DFT results

| compound | symmetry | system | theory | remark | result | experimental value |
|---|---|---|---|---|---|---|
| Al2CuMo5 | P-4m2, no. 115 | - | vdW-DF2 | - | density of states within about 0.2 eV of the Fermi level 0.653 states/eV per atom | - |
| IrRu3 | P63/mmc | - | MS-PBEl | doubtful | density of states within about 0.2 eV of the Fermi level 0.812 states/eV per atom | - |
| In4P3As | R-3m, no. 166 | - | HSE12s | - | density of states within about 0.2 eV of the Fermi level 0.345 states/eV per atom | - |
| Ti2N | P-3m1, no. 164 | - | DFT-PBEsol | - | density of states within about 0.2 eV of the Fermi level 1.079 states/eV per atom; mean Fermi velocity 2.101 10⁵ m/s | - |
| CuW2CS2 | P3m1, no. 156 | in the unit cell of Nb2CuCS2 | DFT-r2SCAN | - | density of states within about 0.2 eV of the Fermi level 0.441 states/eV per atom; Drude plasma energy (mean over directions) 3.157 eV; Drude plasma energy (in the basal plane) 3.729 eV; Drude plasma energy (along c) 1.447 eV; resistivity times mean free path, ρλ (mean over directions) 18.89 10⁻¹⁶ Ω m²; resistivity times mean free path, ρλ (in the basal plane) 13.65 10⁻¹⁶ Ω m² | - |
| Ta2Ge | I4/mmm, no. 139 | - | DFT-r2SCAN | - | density of states within about 0.2 eV of the Fermi level 0.417 states/eV per atom; mean Fermi velocity 5.777 10⁵ m/s | - |
| AlLu3C | Pm-3m, no. 221 | in the unit cell of Sc3AlC | HISS | - | density of states within about 0.2 eV of the Fermi level 0.089 states/eV per atom | - |
| Zr2WS6 | C2/m | - | rVV10 | - | density of states within about 0.2 eV of the Fermi level 0.584 states/eV per atom | - |
| Al3NiPtPdZr3 | P-6, no. 174 | - | DFT-PBEsol | - | density of states within about 0.2 eV of the Fermi level 0.386 states/eV per atom; shear modulus (Hill average) 70.27 GPa; Young's modulus (Hill average) 183.1 GPa; elastic constant C11 246.6 GPa; elastic constant C12 89.04 GPa; elastic constant C13 132.9 GPa | - |
| InNi2Ba2 | R-3m, no. 166 | pressurized to 1 GPa | DFT-r2SCAN | - | density of states within about 0.2 eV of the Fermi level 1.001 states/eV per atom | - |
| Ga3CuMg3Ge2 | P-62m, no. 189 | - | DFT-HSE06 | - | density of states within about 0.2 eV of the Fermi level 0.247 states/eV per atom | - |
| hexagonal FeGe | - | +3% biaxial strain parallel to (10-10) | DFT (LDA) | - | density of states within about 0.2 eV of the Fermi level 0.902 states/eV per atom; spin polarisation near the Fermi level -11.49 %; largest spin moment on one atom 2.038 μB | unstrained FeGe (P6/mmm): ordered moment = 1.6 μB (single crystal, for Fe, 4.2 K, single-crystal neutron diffraction) |
| Hf3Te2 | I4/mmm, no. 139 | +0.75% biaxial strain parallel to (001) | DFT (LDA) | - | density of states within about 0.2 eV of the Fermi level 0.543 states/eV per atom | - |
| Cr2NbSi | Ama2, no. 40 | in the unit cell of Ta2NbSi | HISS | - | density of states within about 0.2 eV of the Fermi level 0.392 states/eV per atom; spin polarisation near the Fermi level 3.57 %; largest spin moment on one atom 3.746 μB | - |
| PdKNa2Cl5F | Cm, no. 8 | - | DFT-PBEsol | - | density of states within about 0.2 eV of the Fermi level 0.219 states/eV per atom | - |
| In2Ag2MgLa | P-3m1, no. 164 | in the unit cell of SrMgAg2In2 | optB86b-vdW | - | density of states within about 0.2 eV of the Fermi level 0.624 states/eV per atom | - |